Calculated properties

compound	symmetry	case	lab value	functional	remark	result
Zn2SnPbTe4	I-4, #82	-	-	GGA-PBEsol	-	volume 35.0 Å^3/atom
W3Ti	P4/nmm, #129	-	-	GGA-PBEsol	-	D_calc 15.77 g/cc; average nearest-neighbor distance 2.710 Å; lattice parameter along the a axis 3.147 Å; cell parameter along the c axis 12.74 Å; average first-shell bond length around the W site 2.858 Å
ZnMg4Se5	R3m, #160	ε_[1-100] = -1.5%, uniaxial	-	GGA-PBEsol	-	volume 25.2 Å^3/atom
Ca3Cd2	P-3m1	-	-	DFT-LDA	-	formation energy -0.27 eV per atom
BeS	P-3m1, #164	same cell size and shape as BeSe	-	HSE06+D3	-	calculated minimum direct band gap 5.559 eV
SnNa2F6	P-31m, #162	-	-	DD-RSH-CAM	-	calculated band gap Eg 12.82 eV
La4MgCa5	P2/m, #10	-	-	PET-MAD-S 1.6 (machine-learned potential)	doubtful: the cell and its end members may not have kept one structure	formation energy referenced to the R-3m phases of Ca3La2 and Mg3La2 -1.443 meV/atom
AlScN2	R3m, #160	ε_[0001] = +1%, uniaxial	-	PET-MAD-S 1.6 (machine-learned potential)	-	volume 12.5 Å^3/atom
SeO2	P2_12_12_1, #19	-	-	HSE	-	calculated band gap Eg 4.54 eV
ReTiV2S8	Pmm2, #25	-	-	LAK	-	electronic DOS in a window of about ±0.4 eV centered on the Fermi energy 0.174 states/eV per atom; spin polarisation near the Fermi level 52.75 %; highest spin magnetic moment among all atomic sites 0.946 μB
Sc2S2Se	Immm	-	-	TASK	-	electron effective mass m* 0.58 m0
Mn4TiTa	F-43m, #216	-	-	r²SCAN	doubtful	compression modulus 186 GPa
Ga2Ag3Sr	P6/mmm, #191	-	-	r²SCAN	-	electronic DOS in a window of about ±0.2 eV centered on the Fermi energy 0.461 states/eV per atom; orientationally averaged unscreened plasma frequency 5.311 eV; intraband plasma frequency ωp (E ∥ ab) 4.445 eV; ħω_p,c 6.716 eV; direction-averaged ρλ 14.04 10⁻¹⁶ Ω m²; ρλ figure of merit for basal-plane transport 16.41 10⁻¹⁶ Ω m²
Mn3Si	Fm-3m	-3.6% uniaxial strain along [001], other dimensions held	unstrained Mn3Si (Heusler type, Fm-3m): ordered moment 2 μB (for Mn, Mn I site, approximate)	MN15-L	-	electronic DOS in a window of about ±0.2 eV centered on the Fermi energy 0.646 states/eV per atom; ⟨vF⟩ 2.297 10⁵ m/s; spin polarisation near the Fermi level 43.98 %; highest spin magnetic moment among all atomic sites 2.847 μB
wurtzite-derived Mg2SbN3	-	-	-	DD-RSH-CAM	-	calculated minimum direct band gap 3.299 eV
MgNaRbSe2	I-4m2, #119	same cell size and shape as RbNaCdSe2	-	r²SCAN	-	average nearest-neighbor distance 2.927 Å; average of the 4 shortest interatomic distances from the Mg site 2.702 Å
PtCo	Pmma, #51	-	PtCo (P4/mmm): volume 13.34 Å³/atom (diffraction)	HSE	not the ground state	volume 14.2 Å^3/atom
BiSnO2Cl	I4mm, #107	-	-	rev-vdW-DF2	doubtful	directional harmonic mean hole mass ⟨1/mh*⟩⁻¹ 2.664 m0
BeK2Rb2AsP	R3m, #160	-	-	r²SCAN	-	volume 35.5 Å^3/atom
KBrF2	P6_3/mmc, #194	-	-	PET-MAD-S 1.6 (machine-learned potential)	-	formation energy -1.95 eV per atom
zinc-blende InP	-	(110) biaxial strain, ε = -2%	unstrained InP (zinc blende, F-43m): highest zone-centre phonon 302 cm⁻¹ (confocal micro-Raman)	GGA-PBEsol	without LO-TO splitting	highest Γ-point phonon frequency 307 1/cm
Ga5PdSc	P4/mmm, #123	-	-	r²SCAN	without LO-TO splitting	highest Γ-point phonon frequency 246 1/cm
TaNi2Cu	I4/mmm	on the lattice of HfNi2Cu	-	r²SCAN	-	average nearest-neighbor distance 2.626 Å; average of the 12 shortest interatomic distances from the Ta site 2.642 Å
Ac2SH4	R-3m, #166	-	-	TM	-	volume 16.2 Å^3/atom
L12 Pt3Ti	Pm-3m, #221	P = 4 GPa	-	GGA-PBEsol	-	frequency of the lowest Γ-point optical mode (negative values denote imaginary frequencies) 109.6 1/cm
Sr3Ba3P3ICl2	Cm, #8	(001) biaxial strain, ε = -2.4%	-	PET-OMat-S (machine-learned potential)	-	volume 34.2 Å^3/atom
In3Ir2Sc3	P-62m, #189	-	-	DFT-LDA	-	electronic DOS in a window of about ±0.2 eV centered on the Fermi energy 0.596 states/eV per atom
BiTl2AsTe4	P2/m, #10	-	-	GGA-PBEsol	-	compression modulus 37 GPa
AgGeTaO5	C2/c, #15	-	-	r2SCAN+D3(BJ)-ATM	doubtful: it includes the strain energy of another functional's geometry	formation energy -2.08 eV per atom
CdIn2GeSbAs3	Cm	-	-	r²SCAN	-	volume 28.4 Å^3/atom
InAsO4	I4_1/amd, #141	-	InAsO4 (phase not stated): formation enthalpy -233.8 kcal/mol (298 K)	RPA@r2SCAN	-	formation energy -1.64 eV per atom
In2B4As3Sb3	P3m1	-	-	mBEEF	-	formation energy 0.22 eV per atom